Simulation summary

| compound | space group | functional | remark | result | observed |
|---|---|---|---|---|---|
| PbCdS2 | R-3m | the study of doping limits (r2SCAN+rVV10, against HSE06's band edges) | - | E_pin(p-type) − E_VBM -0.44 eV; n-type Fermi-level pinning position below the conduction band edge 0.38 eV | - |
| ZrHf2YN5 | Cmcm, orthorhombic | DD-r2SCANH with spin-orbit coupling | - | Eg^dir − Eg (DD-r2SCANH) 0.28 eV | - |
| B-type dysprosium(III) oxide | - | DFT-HSE06 | 4f levels left out | calculated minimum vertical gap between the valence and conduction bands 5.76 eV; calculated band gap with SOC 5.53 eV | Dy2O3 (Ia-3): band gap = 4.9 eV, band gap = 4.9 eV (optical edge) |
| AgMn2InTe4 | I-42m | r2SCAN+rVV10 | - | atomic volume 32.0 Å³/atom | - |